Simulation summary

* HfZr₂N₃ [No. 11], (100) face, 16.8 Å thick film: PBE N(E) within ~0.2 eV of EF 0.419 states/eV per atom
* TaNbN [No. 129], (100) face, 4.7 Å thick film: PBE WF 3.77 eV
* kieserite-type H₂FeSO₅, neutral iron-on-sulfur antisite, 36 atoms per supercell: PBEsol (remark: not the ground state; doubtful) highest spin moment of any atom 3.572 μ_B
* lautite (CuAsS), (010) face, 5.6 Å thick film: PET-OMat-S (machine-learned potential) surface formation energy 0.38 J m-2
* NaCl-type SmO, lanthanum atom occupying a samarium lattice site, with 25% lanthanum: LDA (remark: doubtful) N(E) within ~0.4 eV of EF 1.613 states/eV per atom, spin polarization near the Fermi level 89.21 %
* Y₂AlSi₂ [No. 12], neutral aluminum-on-yttrium antisite, 35-atom supercell, elemental reference states: PBE E_form 2.82 eV
* PbSn₄SeTe₄ [No. 107], (100) face, 9.0 Å thick film: PBE surface formation energy 0.16 J m-2
* Zn₂PBr [No. 160], isolated sheet, number of layers: 1: PBE+rVV10L (remark: doubtful) conduction band minimum below the vacuum level 3.74 eV
* TaNbW2Mo2 [Amm2], (010) surface, 9.0 Å film: PBEsol N(E) within ~0.2 eV of EF 0.724 states/eV per atom
* chalcopyrite cadmium germanium diphosphide [No. 122], (110) face, 8.1 Å thick film: revPBE IP 5.12 eV
* TaZrN [No. 129], (100) face, 4.6 Å thick film: PBEsol WF 4.07 eV
* NiSi2 [R-3m], Sb substituting for Si, under -2% of biaxial strain in the (111) plane, 6.25% Sb: LDA N(E) within ~0.4 eV of EF 0.311 states/eV per atom
* GaAlO3 [R3c], (11-20) surface, 9.8 Å film: PW91 (remark: doubtful: it includes the strain energy of another functional's geometry) surface formation energy 1.68 J m-2
* Ge₂BiSbTe₅ [No. 8], neutral fluorine in an interstitial position, 36 atoms per supercell: HSE06 computed energy of the lowest unoccupied state relative to the highest occupied state 0.141 eV, net spin magnetic moment per cell 1 μ_B, highest spin moment of any atom 0.144 μ_B
* lanthanum copper oxysulfide (LaCuOS) [No. 129], (100) face, 6.0 Å thick film: PBE IP 3.64 eV
* ordered Hf₀.₅Zr₀.₅S₂ [No. 10], isolated sheet, 3L: HSE06@PBE computed electronic band gap 1.92 eV
* PbCdTe₂ [No. 166], (101̄0) face, 6.5 Å thick film: r2SCAN IP 4.93 eV
* ordered PbS₀.₅Se₀.₅ [No. 166], neutral selenium monovacancy, 52-atom supercell, elemental reference states: PBEsol (remark: doubtful) E_form 2.07 eV
* SrPtIn₂ [No. 63], (001) face, 15.7 Å thick film: PBEsol (remark: doubtful) N(E) within ~0.2 eV of EF 0.532 states/eV per atom
* InGaSSe [No. 160], isolated sheet, number of layers: 1: PBE+D3(BJ) average nearest-neighbor distance 2.508 Å, thickness t measured between outermost atomic centres 5.023 Å, unit-cell edge length a 3.817 Å
* CoCu₃ [No. 47], (110) face, 8.1 Å thick film: PBEsol N(E) within ~0.2 eV of EF 0.970 states/eV per atom, spin polarization near the Fermi level -61.89 %, highest spin moment of any atom 1.614 μ_B
* Mg₂SnSiO₆ [No. 146], boron atom occupying a silicon lattice site, 1/4 substitution: r2SCAN computed maximum bandgap in the neighbourhood of the Fermi energy 3.771 eV, computed energy of the lowest unoccupied state relative to the highest occupied state 0.000 eV
* MoSSe [No. 164], neutral selenium-on-molybdenum antisite, 24 atoms per supercell: r2SCAN+D3(BJ) computed maximum bandgap in the neighbourhood of the Fermi energy 0.432 eV, computed energy of the lowest unoccupied state relative to the highest occupied state 0.127 eV; vs observed: MoSSe (P3m1): band gap 1.96 eV (film, 1 layer, 13 K, scanning tunnelling spectroscopy)
* ordered Hf₀.₇₅Zr₀.₂₅N [No. 123], neutral zirconium-on-hafnium antisite (site 2 of 2), 32 atoms per supercell: AM05 N(E) within ~0.4 eV of EF 0.307 states/eV per atom